HgZn₂Te₃ (Imm2, orthorhombic) was studied in hybrid DFT (HSE06), where its calculated smallest direct gap equals 1.38 eV and its calculated band gap in the presence of spin-orbit coupling equals 1.10 eV.

Interstitial O in Ti5SiSb3 (P63/mcm) was studied in DFT-PBEsol, where its O–host binding energy for a single guest atom equals 1.76 eV, its relaxation volume of one O interstitial equals 13.0 Å^3 and its Δμ_tot of the cell upon incorporation of a single O atom equals 0.00 μB.

TiNb4S4 (P-1) was studied in DFT (r2SCAN), where its average volume per atom equals 17.1 Å^3/atom.

Within DFT (r2SCAN), the (100) surface of Ni10Pd5In5N3 (P4/mmm) (no spin) is found to have a surface energy per unit area of 1.35 J/m².

Within DFT (r2SCAN), ScFeSi (Pnma, orthorhombic) is found to have an average volume per atom of 15.4 Å^3/atom.

the ReGaSi(113) surface (Fdd2, orthorhombic) was studied in DFT (r2SCAN) (remark: may be polar), where its surface energy per unit area equals 1.84 J/m².

Within DFT (r2SCAN), zinc nitride (C2/m, monoclinic) is found to have an average volume per atom of 12.4 Å^3/atom.

Within r2SCAN+rVV10, mercuric sulfate (Pmn2₁, orthorhombic) is found to have an average volume per atom of 12.6 Å^3/atom. Experimentally, HgSO4 (Pmn21) has a volume of 12.59 Å³/atom (diffraction).

HgCd5Te2Se4 (C2) was studied in an optimally tuned hybrid (PBE-based, with a spin-orbit correction), where its calculated smallest vertical gap minus fundamental gap at the optimally tuned hybrid level equals 0.00 eV.

Within r2SCAN, harmonic, TlNbO₄ (P2/c, monoclinic) is found to have a lowest optical phonon frequency ω_opt(Γ) in r2SCAN (< 0 if imaginary) of 84 1/cm, a r2SCAN frequency of the highest-lying Γ phonon before the LO-TO correction of 775 1/cm, a min. cell-doubling phonon freq. (r2SCAN, imaginary as negative) of 46 1/cm, a largest imaginary phonon frequency (r2SCAN, given as negative, 0 if none) of 0 1/cm, a maximum phonon frequency (r2SCAN) of 792 1/cm and a mode-averaged phonon frequency ω_avg from the r2SCAN meta-GGA of 333 1/cm.

Within DFT (r2SCAN), Li₃Hf₉Ni₃Pd₅PtAl₃Sn₆ (Cm, monoclinic) is found to have an average volume per atom of 18.2 Å^3/atom.

Within DD-RSH-CAM with spin-orbit coupling, HgZn₂Si₃As₆ (C2, monoclinic) is found to have a calculated E_g of 1.55 eV.